DFT results

We ran HSE06 on neutral antisite Zn on the In sublattice (ZnIn) (site 1 of 2) in zinc indium tin oxide (ZnIn₂SnO₆) (No. 146) (calculated in a cell of 40 atoms) and found that its calculated widest DOS gap near the Fermi level EF is 2.493 eV, its calculated E_gap (HOMO-LUMO) is 0.000 eV, its net magnetic moment of the simulation cell (spin only) is 1 μ_B and its largest local spin magnetic moment μ_spin is 0.137 μ_B.
We ran BEEF-vdW on a Cd-for-Hg substitution (CdHg) (site 5 of 5) in Hg5 Se1 Te4 (No. 8) (sublattice concentration 1/15) (remark: doubtful: it includes the strain energy of another functional's geometry) and found that its energy of substitution is -0.82 eV.
We ran GGA-PBEsol on a Rb-for-Cs substitution (RbCs) in intermetallic CsKZnSn (No. 11) (sublattice concentration 1/8) and found that its a-axis length is 6.500 angstrom, its cell length b is 6.397 angstrom, its c lattice constant is 7.634 angstrom, its doped-site bond distance d_avg, averaged over the 14 nearest neighbours is 3.991 angstrom and its per-atom volume change ΔV/V0 is -0.409 %.
When a (110) slab of rubidium sodium nickel fluoride (Rb₂NaNiF₆) (No. 225) (thickness t = 5.9 Å) is calculated with GGA-PBEsol, the surface energy per unit area is 0.39 J/m².
We ran r²SCAN on the neutral Nb vacancy (VNb) (site 1 of 3) in niobium germanide (Nb₁₀Ge₇) (No. 162) (calculated in a cell of 34 atoms) (remark: doubtful: the result may have an error that comes from the set-up or the analysis) and found that its avg. 1NN radial relaxation around the defect (+ outward, − inward) is -0.094 angstrom.
When a (100) slab of hafnium niobium carbide (HfNb₅C₄) (No. 12) (thickness t = 13.2 Å) is calculated with GGA-PBEsol, the DOS within ~0.2 eV of EF is 0.581 states/eV per atom.
We ran GGA-PBEsol on indium manganese hafnium sulfide (In₂MnHf₂S₆) (No. 12) and found that its volume is 22.6 Å3/atom.
When the neutral In vacancy (VIn) (site 1 of 2) in scandium indium gallium nitride (Sc₃In₃Ga₂N₈) (No. 12) (48-atom cell, chemical potentials of the pure elements) is calculated with HSE06 (remark: doubtful: it includes the strain energy of another functional's geometry), the defect formation energy is 5.28 eV.
We ran r²SCAN on an Ir-for-Pt substitution (IrPt) (site 3 of 4) in intermetallic Pt₉InSn₂ (No. 123) (sublattice concentration 1/36) and found that its DOS within ~0.4 eV of EF is 0.450 states/eV per atom.
We ran GGA-PBEsol on the neutral Pd vacancy (VPd) in palladium silver sulfide (PdAgS₄) (No. 13) (24-atom cell, chemical potentials of the pure elements) (remark: doubtful: the cell's symmetry or starting geometry may have kept it from a lower structure) and found that its defect formation energy is 2.05 eV.
We ran HSEsol on P2 S6 Sb1 Tl1 (No. 4) and found that its calculated widest DOS gap near the Fermi level EF is 2.980 eV and its calculated E_gap (HOMO-LUMO) is 2.980 eV. Measurements on it find a band gap of 2.34 eV (powder, diffuse reflectance).
We ran LDA on a Mo-for-Ta substitution (MoTa) (site 3 of 3) in tantalum titanium carbide (Ta₆TiC₇) (No. 166) (5.56% Mo-doped) and found that its DOS within ~0.4 eV of EF is 0.326 states/eV per atom.
When a (100) slab of barium iridium oxide (Ba₃IrO₇) (No. 127) (thickness t = 3.9 Å) is calculated with GGA-PBEsol, the surface energy per unit area is 0.51 J/m².
When intermetallic Sc₅In₂Al(100) surface (No. 139) (thickness t = 8.9 Å) is calculated with GGA-PBEsol, the work function Φ is 3.56 eV.
We ran r2SCAN+D3(BJ)-ATM+SOC on intermetallic TaCu₃ (No. 123) and found that its DOS within ~0.4 eV of EF is 0.567 states/eV per atom.
When Sb substituting for Pt in TiSnPt2Se8 (P-1) (1 in 4) is calculated with rVV10, the DOS within ~0.4 eV of EF is 0.297 states/eV per atom.
We ran DD-PBE0 on Ag1 Cs5 O2 Te1 (No. 123) and found that its calculated widest DOS gap near the Fermi level EF is 3.255 eV and its calculated E_gap (HOMO-LUMO) is 3.255 eV.
When the (001) surface of TlPO3 (P21/c) (12.1 Å film) is calculated with r²SCAN, the ionization energy is 6.97 eV.
When the (10-10) surface of YRu2 (P63/mmc) (4.5 Å film) is calculated with GGA-PBEsol, the surface energy per unit area is 2.07 J/m².
When a Mg-for-Li substitution (MgLi) in lithium lanthanum aluminum oxide (Li₂LaAlO₄) (No. 121) (sublattice concentration 1/8) is calculated with GGA-PBEsol, the energy of substitution is 2.09 eV.
When Ag1 F1 Sr1 Te1(100) surface (No. 129) (thickness t = 8.6 Å) is calculated with PET-MAD-S 1.6+D3(BJ) (machine-learned potential), the surface energy per unit area is 0.77 J/m².
We ran HSE06 on an Ag-for-Mg substitution (AgMg) (13-fold site) in intermetallic Mg₂Hf₂Pt₃ (No. 160) (sublattice concentration 1/8) (remark: doubtful: it includes the strain energy of another functional's geometry) and found that its energy of substitution is 1.38 eV.
We ran HISS on intermetallic Mg₂In₃(101̄1) surface (No. 166) (thickness t = 11.5 Å) (remark: doubtful: it includes the strain energy of another functional's geometry) and found that its surface energy per unit area is 0.61 J/m².
When a Sb-for-Se substitution (SbSe) (site 2 of 3) in a sheet of Pt1 S1 Se1 (sublattice concentration 1/9) is calculated with r2SCAN+D3(BJ) (remark: doubtful: it includes the strain energy of another functional's geometry), the energy of substitution is 1.12 eV.
We ran PET-OMAD-S (machine-learned potential) on the neutral Mo vacancy (VMo) in intermetallic Nb₂MoRu₉ (No. 123) (48-atom cell, chemical potentials of the pure elements) and found that its defect formation energy is 3.95 eV.
We ran EAM (force field) on intermetallic Ag₂Al(100) surface (No. 15) (thickness t = 14.2 Å) and found that its surface energy per unit area is 1.09 J/m².
When a neutral F vacancy (site 2 of 3) in a sheet of MgV2O2F8 (26-atom cell) is calculated with LDA+U, the net magnetic moment of the simulation cell (spin only) is 0.999 μ_B and the largest local spin magnetic moment μ_spin is 0.578 μ_B.
When a Mo-for-Si substitution (MoSi) in FeSi-type RuSi (sublattice concentration 1/16) is calculated with HSE06, the calculated E_gap (HOMO-LUMO) is 0.000 eV.
When an In-for-Ti substitution (InTi) in barium zirconium titanium oxide (Ba₂ZrTiO₆) (No. 225) (sublattice concentration 1/4) is calculated with r²SCAN, the a-axis length is 8.261 angstrom, the doped-site bond distance d_avg, averaged over the 6 nearest neighbours is 2.117 angstrom and the per-atom volume change ΔV/V0 is 2.602 %.
When Mn substituting for Ag in AgGaPtO4 (Imma) (1 in 4) is calculated with r²SCAN, the a-axis length is 5.981 angstrom, the cell length b is 6.460 angstrom, the c lattice constant is 8.661 angstrom, the doped-site bond distance d_avg, averaged over the 4 nearest neighbours is 2.086 angstrom and the per-atom volume change ΔV/V0 is -1.125 %.
We ran HSE06 on La3Sb (Pm-3m) and found that its calculated band-gap energy is 0.00 eV.
We ran PET-OMat-S (machine-learned potential) on an Ag-for-Rh substitution (AgRh) in intermetallic Ca₂Rh₃Pt (No. 166) (sublattice concentration 1/12) and found that its energy of substitution is 0.26 eV.